Hg₆Si₂O₇ (C2/m) | PBE+D3(BJ) | calculated Eg^dir: 1.560 eV
ordered Hf₀.₇₅Zr₀.₂₅O₂ (Amm2), biaxially strained by +1.6% in the (100) plane | PBE0@PBE | calculated Eg^dir: 7.180 eV
InBN₂ (P3m1) | GW (G0W0@PBE) | calculated Eg^dir: 1.470 eV
ordered CdS₀.₇₅Se₀.₂₅ (P3m1) | HSE06@PBE | calculated Eg^dir: 1.637 eV
sinoite (disilicon dinitride oxide), uniaxial [100] strain of +2% | GGA-PBE | calculated Eg^dir: 5.096 eV
ordered Sn₀.₅Ge₀.₅Te (R3m), biaxially strained by -1% in the (0001) plane | GGA-PBE | calculated Eg^dir: 0.370 eV
ordered Ge₀.₇₅Si₀.₂₅ (P3m1) | GGA-PBEsol | calculated Eg^dir: 0.190 eV
KGaGeO4 (P63) | HSE06@PBE | calculated Eg^dir: 5.146 eV
indium fluoride (InF₃) (R3̄c), relaxed from the R32 structure | HSE | calculated Eg^dir: 6.451 eV; vs experimental value: band gap = 8.2 eV
SrCaHf2O6 (Imm2) | PBE0@PBE | calculated Eg^dir: 6.735 eV
CdTeMoO₆, atomically thin sheet | r²SCAN | calculated Eg^dir: 3.685 eV
ordered Ge₀.₂₅Si₀.₇₅O₂ (C2) | GW (G0W0@PBE) | calculated Eg^dir: 8.167 eV
Na2Hf3Cl8 (R3m), +4.5% biaxial strain in the (11-20) plane | GLLB-SC | calculated Eg^dir: 1.038 eV
LuBiAl₂O₆ (R3) | GGA-PBEsol | calculated Eg^dir: 2.801 eV
RbAlSiO₄ (P6₃) | HSE06@PBE | calculated Eg^dir: 6.453 eV
InNbC₂ (P6₃mc) | GGA-PBE | calculated Eg^dir: 1.284 eV
rock-salt rubidium chloride | GGA-PBE | calculated Eg^dir: 4.846 eV; vs experimental value: band gap = 8.5 eV (rock salt, mostly low-temperature values)
half-Heusler TiPtSn (F4̄3m) | GW (G0W0@PBE) | calculated Eg^dir: 1.780 eV
CaZnSeTe (R3m) | HSE06@PBE | calculated Eg^dir: 2.075 eV
Bi₂SeTe₂ (R3̄m) | vdW-DF-cx | calculated Eg^dir: 0.163 eV; vs experimental value: band gap = 0.3 eV
Zn8S7Se (Pm), +3% uniaxial strain along [010], other dimensions held | PBE+D3(BJ) | calculated Eg^dir: 1.714 eV
ordered InSe₀.₅S₀.₅, atomically thin sheet, +4% in-plane uniaxial strain perpendicular to the shortest lattice vector | PBE0@PBE | calculated Eg^dir: 3.031 eV
BaSrZr₂O₆ (Cmcm) | HSE06@PBE | calculated Eg^dir: 5.278 eV
WSSe (Pm), -3.6% (001) biaxial strain, out-of-plane dimension fixed | PBE+rVV10L | calculated Eg^dir: 0.898 eV; vs experimental value: WSSe (alloy, P63/mmc): optical gap = 1.77 eV (1 layer, micro-photoluminescence peak)